BaHo2ZnO5 (Pnma): calculated and measured properties

Volume
- calculated, revPBE: 14.3 Å³/atom
- calculated, B3LYP: 14.09 Å³/atom
- calculated, BLYP: 14.52 Å³/atom
- calculated, GGA-PBEsol: 13.38 Å³/atom
- calculated, HSE06+D3: 13.21 Å³/atom
- calculated, HSE: 13.62 Å³/atom
- calculated, r²SCAN0: 13.43 Å³/atom
- calculated, LDA: 12.95 Å³/atom
- calculated, PBE0: 13.62 Å³/atom
- calculated, r²SCAN+rVV10: 13.45 Å³/atom
- calculated, GGA-PBE: 13.98 Å³/atom
- calculated, r²SCAN: 13.61 Å³/atom
- calculated, RPBE: 14.43 Å³/atom
- calculated, HSEsol: 13.22 Å³/atom
- experiment: 13.87 Å³/atom (diffraction)
- experiment: 13.85 Å³/atom (diffraction)

Static dielectric constant
- calculated, PBE0: 19.4
- calculated, B3LYP: 21.2
- calculated, GGA-PBEsol: 20.2
- calculated, revPBE+D3: 20.5
- calculated, HSE: 19.7
- calculated, PBE+D3: 20.5
- calculated, HSE06+D3: 17.4
- calculated, LDA: 18.6
- calculated, GGA-PBE: 22.7
- calculated, r²SCANh: 18
- calculated, r²SCAN: 18.6
- calculated, revPBE: 24.9
- calculated, r²SCAN+D3: 17.9
- calculated, RPBE: 25.9
- experiment: 17.2 (ceramic, at 9.8 GHz)